Calculated properties

* Al2O3, (0001) slab, approximately 9 Å thick: PBE0@PBE calculated band gap 7.31 eV
* Sn2BiNbO6 in R3, sheet, 2 layers: HSE06@PBE calculated band gap 2.81 eV
* InTe in P63/mmc, sheet, 3 layers: HSE06@PBE calculated band gap 1.11 eV; vs expt.: InTe (P63/mmc): band gap 1.8 eV (film, 2 layers, scanning tunnelling spectroscopy)
* AuCuSn8 in C222, orthorhombic: PW91 calculated band gap 0.00 eV
* TiMo5 in P2/m, monoclinic: DFT-PBE calculated band gap 0.00 eV
* Sr2CaGa3Ge3H3 in R3, rhombohedral: HSE06@PBE calculated band gap 0.96 eV
* ordered LiTa0.5Nb0.5O3 in R3, rhombohedral: HSE06@PBE calculated band gap 6.05 eV
* MgSe, (11-20) slab, thickness ≈ 8 Å, S substituted for the outermost Se: r2SCAN+rVV10 calculated band gap 3.68 eV